Computed values

SnCoH3 [Cmcm, no. 63]; WC; density of states N(E) averaged over approximately E_F ± 0.2 eV: 0.391 states/eV per atom
MoWN2 [P-3m1, no. 164], +1.5% uniaxial strain along [0001]; rSCAN; density of states N(E) averaged over approximately E_F ± 0.2 eV: 0.447 states/eV per atom; average band velocity magnitude at E_F: 7.403 10⁵ m/s
WNbS2Se2, two-dimensional (2D) nanosheet, +1.5% biaxial strain in its plane; r2SCAN+SOC (remark: doubtful); vacuum work function: 5.5 eV
NaCl-type LaSe; PBEsol; density of states N(E) averaged over approximately E_F ± 0.2 eV: 0.584 states/eV per atom; average band velocity magnitude at E_F: 7.020 10⁵ m/s; shear modulus (VRH average): 34.20 GPa; isotropic Young's modulus in the Voigt–Reuss–Hill (VRH) scheme: 89.54 GPa; c11: 196.1 GPa; c12: 19.28 GPa
BaMg2P2 [P-3m1], +1.2% biaxial strain in the (10-10) plane; PBE; volume: 26 Å^3/atom
Ti5CoSb2 [I4/mcm], +1.5% biaxial strain in the (100) plane; r2SCAN+rVV10; density of states N(E) averaged over approximately E_F ± 0.4 eV: 1.192 states/eV per atom
Sr4Sb2O [I4/mmm, no. 139], on the lattice of Ba4Sb2O; PBEsol; calculated min. direct gap: 0.964 eV
Al2InP3 [P3m1, no. 156]; PBEsol; calculated min. direct gap: 1.540 eV
HfSi2O6 [C222, no. 21], -2.4% biaxial strain in the (100) plane; PBE; average electron effective mass: 0.56 m_e
HgCo3Ho3 [Cmcm, no. 63]; PBE; formation enthalpy: -0.3 eV atom⁻¹
SnIn2La [P4/mmm, no. 123], +0.5% biaxial strain in the (110) plane; MACE-MPA-0 (machine-learned potential); energy relative to the unstrained structure: 0.399 meV per atom; ⟨σ_∥⟩ (tension positive): 0.462 GPa
cubic Laves phase Al2Sc, +4.5% biaxial strain in the (001) plane; PBEsol; density of states N(E) averaged over approximately E_F ± 0.2 eV: 0.635 states/eV per atom; energy relative to the unstrained structure: 44.24 meV per atom; ⟨σ_∥⟩ (tension positive): 8.026 GPa
Ga2In2AsSb3 [R3m, no. 160]; PBE+D3(BJ); lowest zone-centre optic mode frequency (negative when imaginary): 30.70 1/cm
HfN [P63/mmc], -2% biaxial strain in the (0001) plane; PBE; (0001) out-of-plane strain: 1.020 %
TaTi [Cmmm, no. 65]; PET-OMAD-S (machine-learned potential); ΔE relative to P-3m1: -81.59 meV per atom
CO2 [P6422, no. 181]; LDA; volume: 8 Å^3/atom [experimental value: CO2 (Pa-3): volume = 14.82 Å³/atom (150 K, diffraction)]